Simulation summary

cubic perovskite KMnF3 (space group Pm-3m) by PBE+U -> a-axis lattice constant 4.278 Å; vs observed: a = 4.189 Å (cubic perovskite, 298 K)
B2 YAu (space group #221) by DFT-r2SCAN -> a-axis lattice constant 3.585 Å; vs observed: a = 3.559 Å (CsCl type, 298 K)
orthoferrite SmFeO3 by DFT-r2SCAN (remark: 4f moments left out) -> Fe spin magnetic moment ms 3.80 μ_B; vs observed: ordered moment = 3.692 μB (single crystal, for Fe, single-crystal neutron diffraction at 300 K)
CsCl-type CsBr by BLYP -> ΔEf -1.8 eV atom⁻¹; vs observed: formation enthalpy = -395 kJ/mol (298 K)
K2Zn(CN)4 (space group Fd-3m) by rVV10 -> bulk elastic modulus 21 GPa
tetragonal CuFeS2 (space group #122) by r2SCAN0 (remark: in its own antiferromagnetic order) -> net spin moment 0.0 Bohr magnetons per atom
ZrSiS (space group P4/nmm) by BEEF-vdW -> elastic stiffness coefficient c33 166 GPa, elastic stiffness coefficient c44 85.8 GPa, elastic stiffness coefficient c66 125 GPa
Sn2P2Se6 (space group P21/c) by DFT-r2SCAN (remark: it relaxed far from the starting structure) -> ΔEf -0.3 eV atom⁻¹
alpha-NbO2 (space group I41/a) by DFT-HSE06 -> elastic stiffness coefficient c33 409 GPa, elastic stiffness coefficient c44 95.2 GPa, elastic stiffness coefficient c66 61.6 GPa; vs observed: C33 = 388 GPa (295 K, ultrasonic velocities), C44 = 94 GPa (low-temperature phase (distorted rutile), at low temperature), C66 = 57 GPa (single crystal, 293 K)
ZB InAs by vdW-DF3-opt2 -> P-wave velocity 3.95 km/s, transverse acoustic velocity 2.14 km/s, θ_Debye 230 K; vs observed: longitudinal speed of sound = 4.28 km/s, transverse speed of sound = 2.35 km/s, Debye temperature = 249 K (bulk value)
wolframite InNbO4 by r2SCAN0 -> volume per atom 12 Å3/atom; vs observed: volume = 11.96 Å³/atom (diffraction)
B2 RuAl (space group Pm-3m) by LAK -> elastic stiffness coefficient c33 326 GPa, elastic stiffness coefficient c44 124 GPa, elastic stiffness coefficient c66 124 GPa
LuN (space group Fm-3m) by PBE0 -> volume per atom 13 Å3/atom; vs observed: volume = 13.53 Å³/atom (diffraction)
hexagonal LaBr3 (space group #176) by HSEsol -> volume per atom 30 Å3/atom; vs observed: volume = 30.98 Å³/atom (diffraction)
iridarsenite (IrAs2) by BLYP -> a-axis lattice constant 6.265 Å, b-axis lattice constant 6.251 Å, lattice constant c 6.352 Å, angle between the a and c axes 112.49 degrees; vs observed: a = 6.055, b = 6.072, c = 6.159 Å (powder, on the paper's own axes)
inverse spinel CoGa2O4 (space group #74) by optB88-vdW -> ΔEf -1.7 eV atom⁻¹